Calculated properties

We ran r²SCAN+U shifted to the HSE06 gap on CeCaNaF6 (#143) and found that its refractive index in the long-wavelength limit is 1.49, its ε_∞ is 2.22, its RI at 589 nm is 1.50, its long-wavelength Δn is 0.010, its birefringence (λ = 589 nm) is 0.011 and its Abbe number V_d is 110.
When CoCO3 (R-3c) is measured, the refractive index is 1.854 (powder, at 589 nm, in the basal plane, grain immersion). When CoCO3 (phase not stated) is measured, the size of the birefringence is 0.00025 (single crystal, at 590 nm, 4.2 K, spontaneous magnetic birefringence in basal plane, light propagating along c). When CoCO3 (#62) is calculated with r²SCAN+U shifted to the HSE06 gap, the refractive index in the long-wavelength limit is 1.79, the ε_∞ is 3.21, the RI at 589 nm is 1.82, the long-wavelength Δn is 0.147, the birefringence (λ = 589 nm) is 0.157 and the Abbe number V_d is 43.
We ran r²SCAN+rVV10 shifted to the HSE06 gap on PrLa2K3S6 (#12) and found that its refractive index in the long-wavelength limit is 2.15, its ε_∞ is 4.61, its RI at 589 nm is 2.25, its long-wavelength Δn is 0.118, its birefringence (λ = 589 nm) is 0.146 and its Abbe number V_d is 14.
When C10H10N8Ni (#2) is calculated with r²SCAN+rVV10 shifted to the HSE06 gap, the refractive index in the long-wavelength limit is 1.82, the ε_∞ is 3.33, the RI at 589 nm is 1.88, the long-wavelength Δn is 0.354, the birefringence (λ = 589 nm) is 0.383 and the Abbe number V_d is 21.
We ran r²SCAN+U shifted to the HSE06 gap on CrP4O11 (#14) and found that its refractive index in the long-wavelength limit is 1.57, its ε_∞ is 2.47, its RI at 589 nm is 1.58, its long-wavelength Δn is 0.039, its birefringence (λ = 589 nm) is 0.041 and its Abbe number V_d is 70.
We ran r²SCAN shifted to the HSE06 gap on W3Eu2O12 (#15) and found that its refractive index in the long-wavelength limit is 1.98, its ε_∞ is 3.90, its RI at 589 nm is 2.03, its long-wavelength Δn is 0.063, its birefringence (λ = 589 nm) is 0.077 and its Abbe number V_d is 22.
When CrTi(PO4)3 (P1) is calculated with r²SCAN+U shifted to the HSE06 gap, the refractive index in the long-wavelength limit is 2.53, the ε_∞ is 6.39, the RI at 589 nm is 1.34, the long-wavelength Δn is 0.417, the birefringence (λ = 589 nm) is 0.064 and the direct optical absorption onset E_onset at 1 μm⁻¹ is 1.08 eV.
We ran r²SCAN shifted to the HSE06 gap on Zn4FrP3 (#123) and found that its refractive index in the long-wavelength limit is 2.96, its ε_∞ is 8.79, its RI at 589 nm is 3.31, its long-wavelength Δn is 0.133, its birefringence (λ = 589 nm) is 0.118 and its direct optical absorption onset E_onset at 1 μm⁻¹ is 2.14 eV.
When Bi4O4I3Cl (Amm2) is calculated with r²SCAN shifted to the HSE06 gap + SOC, the refractive index in the long-wavelength limit is 2.67, the ε_∞ is 7.14, the RI at 589 nm is 3.00, the long-wavelength Δn is 0.261, the birefringence (λ = 589 nm) is 0.421 and the direct optical absorption onset E_onset at 1 μm⁻¹ is 2.20 eV.
When TlTeS3 (C2/m) is calculated with r²SCAN+rVV10 shifted to the HSE06 gap, the refractive index in the long-wavelength limit is 3.45, the ε_∞ is 11.9, the RI at 589 nm is 4.50, the long-wavelength Δn is 0.550, the birefringence (λ = 589 nm) is 1.453 and the direct optical absorption onset E_onset at 1 μm⁻¹ is 1.47 eV.
When C6H6O5S (#14) is calculated with r²SCAN+rVV10 shifted to the HSE06 gap, the refractive index in the long-wavelength limit is 1.74, the ε_∞ is 3.03, the RI at 589 nm is 1.78, the long-wavelength Δn is 0.252, the birefringence (λ = 589 nm) is 0.286 and the Abbe number V_d is 23.
We ran r²SCAN+rVV10 shifted to the HSE06 gap on SnInICl2 (#1) and found that its refractive index in the long-wavelength limit is 2.38, its ε_∞ is 5.65, its RI at 589 nm is 2.61, its long-wavelength Δn is 0.202, its birefringence (λ = 589 nm) is 0.334 and its Abbe number V_d is 6.5.
We ran r²SCAN+rVV10 shifted to the HSE06 gap on CuInHfTe2Se (Cmcm) and found that its refractive index in the long-wavelength limit is 4.25, its ε_∞ is 18.0, its RI at 589 nm is 4.83, its long-wavelength Δn is 0.462, its birefringence (λ = 589 nm) is 0.230 and its direct optical absorption onset E_onset at 1 μm⁻¹ is 0.73 eV.
When Ca3SiO4Cl2 (#14) is calculated with r²SCAN shifted to the HSE06 gap, the refractive index in the long-wavelength limit is 1.72, the ε_∞ is 2.97, the RI at 589 nm is 1.74, the long-wavelength Δn is 0.011, the birefringence (λ = 589 nm) is 0.012 and the Abbe number V_d is 51.
We ran r²SCAN shifted to the HSE06 gap on TiPbSr2O6 (#14) and found that its refractive index in the long-wavelength limit is 2.17, its ε_∞ is 4.73, its RI at 589 nm is 2.26, its long-wavelength Δn is 0.009, its birefringence (λ = 589 nm) is 0.010 and its Abbe number V_d is 17.
We ran r²SCAN+U+rVV10 shifted to the HSE06 gap on Fe2NaRbBr8 (#12) and found that its refractive index in the long-wavelength limit is 1.82, its ε_∞ is 3.32, its RI at 589 nm is 1.92, its long-wavelength Δn is 0.037, its birefringence (λ = 589 nm) is 0.049 and its Abbe number V_d is 8.6.